| Crystal | Space group | Functional | Volume per atom [A^3/atom] | lab value |
|---|---|---|---|---|
| MgMn$_3$(P$_2$O$_7$)$_2$ | P2$_1$/c | r²SCAN+U | 11.3 | - |
| Na$_3$Cd$_3$OsO$_8$ (sodium cadmium osmium oxide) | R$\bar{3}$m | r2SCAN | 13.6 | - |
| KBe2AlF8 | R-3m | r2SCAN | 13.7 | - |
| SrAg9Sn2 | R-3m | r2SCAN | 20.8 | - |
| Am$_2$BN$_2$I | P2$_1$/m | r2SCAN | 22.5 | - |
| ClO2STl | #4 | r²SCAN+rVV10 | 23.0 | - |
| MnP$_4$O$_{11}$ | P2$_1$/c | r²SCAN+U | 14.0 | volume 13.73 Å³/atom (diffraction) |
| MgHfSb (magnesium hafnium antimonide) | P4/nmm | r2SCAN | 22.7 | - |
| CuAm$_2$(SO$_4$)$_2$(TeO$_3$)$_2$ | P$\bar{1}$ | r2SCAN | 14.1 | - |
| Y$_6$Mn$_2$Ga intermetallic | Immm | r2SCAN | 26.7 | - |
| CrRuP | P-62m | r2SCAN | 13.2 | - |
| NaNp$_4$O$_{12}$ (sodium neptunium oxide) | P$\bar{1}$ | r²SCAN+U | 16.3 | - |
| CeS$_2$I$_2$ | C2/m | r²SCAN+rVV10 | 35.1 | - |
| Cu$_3$NiS$_4$ (copper nickel sulfide) | I$\bar{4}$2m | r2SCAN | 17.1 | - |
| Y5RhS4 | I4/mmm | r2SCAN | 21.6 | - |
| Rb$_2$ZrTeS$_2$ | Cmcm | r²SCAN+rVV10 | 32.8 | - |